- scheelite-type AgReO$_4$, +3.6% biaxial strain in the (100) plane: PET-OMAD-S (machine-learned potential) V/N 14.0 Å³/atom [observed: unstrained AgReO4 (I41/a): volume = 14.18 Å³/atom (297 K, diffraction)]
- In2GaSeS3 (P3m1), +1.5% uniaxial strain along [11-20]: rev-vdW-DF2 V/N 25.2 Å³/atom
- V$_3$MnAu$_4$O$_{12}$ (Cm): PBE+U V/N 14.0 Å³/atom
- Mn2ZrPbO6 (R3): DFT (LDA) V/N 11.3 Å³/atom